crystal	symmetry	case	method	remark	result	measured
matlockite-type BaFCl(100) slab	-	10.9 Å film	DFT (PBEsol)	-	surface energy 0.47 J/m2	-
face-centered cubic Cu	-	-	DFT-LDA	-	lattice constant a 3.526 Å; density 9.630 g/cm³; mean distance to the nearest neighbour 2.493 Å; shortest distance between two atoms 2.493 Å	a = 3.62 Å (fcc), density = 8.9 g/cm³ (fcc)
ScSbSTe2	Cm	atomically thin sheet, 2 layers	HSEsol	doubtful: the step to a band edge, which was taken from another method's bands, may not hold here	theoretical smallest direct gap 0.646 eV	-
SnS(010) slab	Pnma	8.0 Å film	DFT (PBE)	doubtful: it includes the strain energy of another functional's geometry	surface energy 0.29 J/m2	-
In2SbBi	P4mm	atomically thin sheet, 4 layers	PBE+D3(BJ)	doubtful	work function 4.17 eV	-
NiRe3(0001) slab	P63/mmc	6.6 Å film	PET-OMat-S (machine-learned potential)	-	surface energy 2.85 J/m2	-
Al3InSb4	Pmm2	-	DFT (PBEsol)	-	formation energy -0.11 eV/atom	-
Al3PSbAs	Cm	-	DFT (PBEsol)	doubtful: it includes the strain energy of another functional's geometry	formation energy -0.33 eV/atom	-